Computed values

Q: What does PBEsol give for Na2O (Fm-3m) (-1% uniaxial strain along [001])?
A: The computed smallest direct gap is 1.966 eV.

Task: estimate the GW (G₀W₀@LDA) result for cubic BaF2 (Fm-3m) (at 4 GPa).
Answer: computed smallest direct gap 10.43 eV
Measurements on BaF2 (Fm-3m) at ambient pressure find a smallest direct gap of 11.0 eV (far-UV reflectance).

Task: estimate the GW (G₀W₀@PBE) result for ordered ZnS0.5Te0.5 (No. 115).
Answer: computed smallest direct gap 1.776 eV

Task: estimate the PBE0@PBE result for Al2 In1 Sb3 (No. 119).
Answer: computed smallest direct gap 2.063 eV